Simulation summary

Q: What does hybrid DFT (HSE06) give for a (001) surface slab of BiPdMg$_{4}$ (film thickness ~10 Å, plane indexed on the ordered lattice, In replacing the outermost Mg atoms)?
A: The computed band gap is 0.00 eV.

Q: What does DFT (r2SCAN) give for a Zr dopant on a Ta site (Zr$_\text{Ta}$) (next to 6 Mo and 2 Ta) in MoTa$_{2}$ (space group #164) (1 in every 24 substituted)?
A: The density of states within about 0.4 eV of the Fermi level is 0.971 states/eV per atom.

Q: What does DFT (r2SCAN) give for Rh$_{2}$BaB$_{2}$ (space group #139)?
A: The lattice constant a is 3.911 Å and the lattice constant c is 11.43 Å.
As measured, it has a = 3.915, c = 11.25 Å (diffraction).

Task: estimate the DFT (PBEsol) result for Bi$_{2}$AuMg$_{6}$ (space group #189).
Answer: density of states within about 0.2 eV of the Fermi level 0.197 states/eV per atom

Task: estimate the SG4 result for the (010) surface of Cs2LiSb (space group Cmcm) (21.8 Å film) (remark: doubtful: it includes the strain energy of another functional's geometry).
Answer: surface energy 0.38 J/m2

Q: What does DFT (PBEsol) give for the (100) surface of Ga$_{3}$IrCa (space group #107) (8.4 Å thick)?
A: The work function is 3.50 eV.

Task: estimate the r²SCAN+rVV10 result for a neutral Fe vacancy defect (v$_\text{Fe}$) (site 3 of 4) in CoFe$_{7}$ (space group #166) (Co-rich environment, 32 atoms per supercell).
Answer: formation energy 1.88 eV

Q: What does HISS give for Ag$_{8}$Pt (space group #139)?
A: The volume is 17.3 Å³/atom.

Q: What does EV93 give for NiYbSb (space group #216) (remark: 4f moments left out)?
A: The density of states within about 0.4 eV of the Fermi level is 0.938 states/eV per atom and the largest spin moment on one atom is 0.001 μB.

Task: estimate the HISS result for AlNi$_{12}$As$_{3}$ (space group #123).
Answer: density of states within about 0.4 eV of the Fermi level 0.389 states/eV per atom

Q: What does DFT (r2SCAN) give for a neutral As vacancy defect (v$_\text{As}$) (site 2 of 3) in GaIn$_{5}$P$_{3}$As$_{3}$ (space group #8) (periodic cell with 36 atoms)?
A: The mean outward shift of the defect site's first shell of neighbours is -0.221 Å and the largest shift of a host atom is 0.618 Å.

Task: estimate the TM result for an I dopant on a Se site (I$_\text{Se}$) (next to 3 Cd and 1 Zn) in ordered Cd$_{0.75}$Zn$_{0.25}$Se$_{0.5}$Te$_{0.5}$ (space group #6) (1 in every 8 substituted).
Answer: computed widest gap near the Fermi level 0.699 eV and computed gap between filled and empty levels 0.000 eV

Q: What does TM give for Fe substituting for Cr in CrMnO4 (space group Cmcm) (1 in 6) (remark: not the ground state)?
A: The net spin moment of the cell is 32 μB and the largest spin moment on one atom is 3.858 μB.

Q: What does DFT (PBEsol) give for BiInRbCsI$_{6}$ (space group #146)?
A: The hole mass (harmonic mean over directions) is 0.084 m_e, the shear modulus (Hill average) is 4.34 GPa, the Young's modulus (Hill average) is 11.69 GPa, the elastic constant C11 is 21.07 GPa, the elastic constant C12 is 12.32 GPa and the elastic constant C13 is 10.95 GPa.

Task: estimate the MACE-MPA-0 (machine-learned potential) result for a Cl dopant on a P site (Cl$_\text{P}$) in ordered Hf$_{0.5}$Zr$_{0.5}$As$_{0.5}$P$_{0.5}$ (space group #187) (1 in every 8 substituted).
Answer: substitution energy 1.95 eV

Q: What does DFT (PBEsol) give for BiPd$_{2}$ (space group #189)?
A: The bulk modulus is 128 GPa.